We ran LAK on Bi2SrO6 in P-31m and found that its volume is 16.3 Å³/atom. Experimentally, Bi2SrO6 (P-31m) has a volume of 15.77 Å³/atom (diffraction). When Sn2Na3ClF6 in R-3c is calculated with HSE06, the volume is 17.8 Å³/atom. We ran optB88-vdW on Cr2GaC in P63/mmc and found that its volume is 11.2 Å³/atom. When Pb2Pd in I4/mcm is calculated with PBE+D3, the volume is 23.2 Å³/atom. Experimentally, Pb2Pd (I4/mcm) has a volume of 22.95 Å³/atom (diffraction).